Computed values

* 1T-zirconium(IV) telluride, Pb_Zr, 25% Pb substitution: rVV10 mean density of states in a window of roughly ±0.4 eV centred on EF 0.557 states/eV per atom
* Fe-Rh-Co compound Fe₃RhCo₂ (space group P4/mmm): r2SCAN length of lattice vector a 2.888 Å, cell length c 8.699 Å
* MgBe₂Te₃ (magnesium beryllium telluride) (space group Cc): HSE06 length of lattice vector a 7.219 Å, unit-cell parameter b 12.61 Å, cell length c 7.151 Å, ρ 4.575 g/cc, average distance from each atom to its closest neighbor 2.494 Å, angle β between the conventional lattice vectors a and c 108.6 degrees
* Ag₂TeS₂Se (space group Cmc2₁), P_Se, 1 in every 4 substituted: WC computed maximum gap around the Fermi energy 0.703 eV, computed energy gap between occupied and unoccupied states 0.000 eV
* YScSb₂ (yttrium scandium antimonide) (space group P3̄m1), (101̄0) surface plane, 14.5 Å thin film: r2SCAN+SOC (remark: doubtful: it includes the strain energy of another functional's geometry) specific surface energy 0.89 J/m²
* Sc₄C₂F(112̄0) surface (space group R3̄m), 4.9 Å thin film: HISS work function φ 3.06 eV
* Y₄InSe₃ (yttrium indium selenide) (space group I4/mmm): r2SCAN+D3(BJ) mean atomic volume 25.2 Å^3/atom
* Ir-Pd-Zn compound IrPd₂Zn₅ (space group I4/mmm), (100) surface plane, 9.7 Å thin film: r2SCAN average distance from each atom to its closest neighbor 2.591 Å, geometric slab thickness excluding atomic radii 8.078 Å, shortest interatomic contact 2.518 Å
* Y-Ru-Ni compound Y₂RuNi (space group P4/mmm), Lu_Y, 1 in every 16 substituted: N12 substitution energy E_sub -0.18 eV
* CaCuO₂ (calcium copper oxide) (space group Cmmm), (110) surface plane, 8.1 Å thin film: PBEsol mean density of states in a window of roughly ±0.2 eV centred on EF 0.967 states/eV per atom
* Ni4MnFe3 (space group I4/mmm): r2SCAN+rVV10 (remark: doubtful: it relaxed to a cell whose proportions differ from the given one's by over 8%) formation energy per atom -0.11 eV/atom
* La-Pt-Zn compound LaPt₂Zn₂ (space group I4/mmm), (100) surface plane, 8.0 Å thin film: r2SCAN specific surface energy 1.29 J/m²
* V₂MoSi₂ (vanadium molybdenum silicide) (space group P4/mbm): vdW-DF mean density of states in a window of roughly ±0.4 eV centred on EF 0.817 states/eV per atom
* Mn3Al10 (space group P63/mmc), Ag substituting for Mn, 1 in 6: PBEsol substitution energy E_sub 1.36 eV
* mercury(II) selenide (HgSe) (space group Pnma): r2SCAN+D3(BJ) K0 22 GPa; vs experimental value: HgSe (zinc blende, F-43m): bulk modulus = 51.6 GPa (high-pressure elastic constant measurement)
* Hf₂GeSb (space group P6₃/mmc), Bi_Ge, 1 in every 8 substituted: r2SCAN substitution energy E_sub 1.55 eV
* Cd3Zn6Se3AsTe5 (space group Cm), middle pair: PBEsol+D3(BJ) computed maximum gap around the Fermi energy 0.556 eV, computed energy gap between occupied and unoccupied states 0.000 eV
* Pd-Cu-In compound Pd₅CuIn₂ (space group Pbam): r2SCAN+SOC mean density of states in a window of roughly ±0.4 eV centred on EF 0.352 states/eV per atom
* Ba-Au-Cu compound Ba₂AuCu (space group Amm2), neutral Vac_Au, 24-atom supercell, referenced to the pure elements: PBEsol defect formation energy 1.69 eV
* Ag-Cu compound Ag₂Cu₇ (space group C2/m), neutral Vac_Cu (next to 3 Ag and 9 Cu), 27-site supercell, μ_Ag at the Ag-rich limit: r2SCAN defect formation energy 1.10 eV
* Ta-Nb-Ru-Co compound TaNbRu₅Co (space group P4/mmm), neutral Nb_Ta, supercell size: 32 atoms: LDA mean density of states in a window of roughly ±0.4 eV centred on EF 1.132 states/eV per atom
* Sc-Co-Au compound Sc₅Co₂Au (space group Fmmm), neutral Vac_Co (site 2 of 2), supercell size: 32 atoms: PBEsol mean density of states in a window of roughly ±0.4 eV centred on EF 1.099 states/eV per atom
* Ta5Nb (space group R-3m): optB88-vdW mean atomic volume 18.8 Å^3/atom
* perovskite cadmium metastannate: DD-RSH-CAM computed maximum gap around the Fermi energy 3.681 eV, computed energy gap between occupied and unoccupied states 3.681 eV; vs experimental value: band gap = 3.0 eV (powder)
* TiGaF5 (space group C2/c), Sc substituting for Ti, 1 in 4: WC (remark: doubtful: it includes the strain energy of another functional's geometry) substitution energy E_sub -1.19 eV
* Nb-Rh-Pt compound Nb₄RhPt₃ (space group P4/mmm), (110) surface plane, 7.9 Å thin film: r2SCAN mean density of states in a window of roughly ±0.2 eV centred on EF 1.051 states/eV per atom
* Ba₂SmCu₃O₆ (barium samarium copper oxide) (space group P4/mmm), Cl_O (5-fold site), 1 in every 24 substituted: PBEsol mean density of states in a window of roughly ±0.4 eV centred on EF 0.703 states/eV per atom, spin polarization P close to the Fermi level 60.28 %, largest single-site spin moment (m_max) 4.992 μB
* In₂BPAs₂ (space group Imm2), neutral Pᵢ, 30-atom supercell, referenced to the pure elements: LDA (remark: doubtful: it includes the strain energy of another functional's geometry) defect formation energy -1.43 eV
* GaAl₂C (gallium aluminum carbide) (space group P6₃/mmc), Cd_Al, 1 in every 36 substituted: r2SCAN substitution energy E_sub 2.49 eV
* Mo-Rh-Al compound MoRh₃Al₂ (space group P4/mmm): r2SCAN+rVV10 mean density of states in a window of roughly ±0.4 eV centred on EF 0.410 states/eV per atom
* Hf₄NbC₅ (hafnium niobium carbide) (space group I4/m), Mo_Nb, 1 in every 4 substituted: HISS mean density of states in a window of roughly ±0.4 eV centred on EF 0.171 states/eV per atom
* 2H-WTe2 (space group P63/mmc), Ge substituting for Te, 1 in 16: rVV10 substitution energy E_sub 1.50 eV